Calculated properties

## hexagonal IrB₂ (space group No. 194)
GGA-PBEsol results
atomic volume: 9 A^3/atom

## rhombohedral In₄As₃Sb (space group No. 160), biaxial ε∥ = -1%, (0001) plane
PET-OMAD-S (machine-learned potential) results
atomic volume: 29 A^3/atom

## tetragonal perovskite PbBaO₃, biaxial ε∥ = -1%, (100) plane
r²SCAN results
atomic volume: 16 A^3/atom
experimental value: unstrained PbBaO3 (C2/m): volume 15.47 Å³/atom (diffraction)

## trigonal Mg₄Hg₂SeTe₅ (space group No. 156), -0.8% uniaxial strain parallel to [112̄0]
GGA-PBEsol results
atomic volume: 33 A^3/atom

## cubic SnInSb (space group No. 216)
PET-OMat-S (machine-learned potential) results
atomic volume: 34 A^3/atom

## rhombohedral V₂CSn (space group No. 166)
GGA-PBEsol results
atomic volume: 13 A^3/atom

## thortveitite-type Cr₂P₂O₇
r²SCAN results
remark: not the ground state
atomic volume: 12 A^3/atom
experimental value: Cr2P2O7 (C2/c): volume 11.83 Å³/atom (140 K, diffraction)

## ScPt2Ga (space group P4/mmm)
TM results
atomic volume: 16 A^3/atom

## orthorhombic MoTiSi₂ (space group No. 31)
r²SCAN results
atomic volume: 14 A^3/atom

## HfAgGa2 (space group P4/mmm)
LDA results
atomic volume: 16 A^3/atom

## trigonal ZnCd₇Te₈ (space group No. 156)
Stillinger-Weber (force field) results
atomic volume: 33 A^3/atom

## monoclinic LuSbO₄ (space group No. 12)
GGA-PBEsol results
atomic volume: 15 A^3/atom

## cubic PbZr₃Ba₄O₁₂ (space group No. 229)
BEEF-vdW results
atomic volume: 16 A^3/atom

## tetragonal SnPt₂Co (space group No. 123)
r²SCAN+rVV10 results
remark: not the ground state
atomic volume: 15 A^3/atom

## rhombohedral HgSnCs₂Br₆ (space group No. 148), biaxial ε∥ = +1.2%, (0001) plane
MACE-MPA-0+D3(BJ) (machine-learned potential) results
atomic volume: 37 A^3/atom

## rhombohedral CsC₂N₂Br (space group No. 166)
r²SCAN results
atomic volume: 34 A^3/atom